Computed values

rhombohedral bismuth iodide, isolated sheet, layer number N = 1; HSE06@PBE (remark: doubtful: the k-points may have missed a band edge, or a crossing of bands); ionization energy 6.96 eV; vs measured: BiI3 (R-3): ionisation energy = 6 eV (film, ultraviolet photoelectron spectroscopy)
MgCoO₂ (100) in #31, 6.6 Å thin film; DFT-PBE (remark: not the ground state); ionization energy 3.90 eV
GeTiO3 in R-3, sheet, 2 layers; LDA+U; ionization energy 5.55 eV
Sn₂Si₃C₄Ge (112̄0) in #160, 3.4 Å thin film; DFT-PBEsol; ionization energy 4.78 eV
CdBeSeTe (112̄0) in #156, 8.3 Å thin film; PBE0@PBE; ionization energy 6.51 eV
SnBiSbTe4 in R-3m, sheet, 1 layer; DFT (LDA); ionization energy 5.23 eV
BiSbTe₃ in #160, isolated sheet, layer number N = 1; PBEsol+D3(BJ); ionization energy 5.15 eV
TiO2 in Pnma, (001) surface, 13.5 Å film; PBEsol+U; ionization energy 6.19 eV; vs measured: TiO2 (P42/mnm): ionisation energy = 7.57 eV (single crystal, (001) face, UPS work function plus XPS valence-band edge)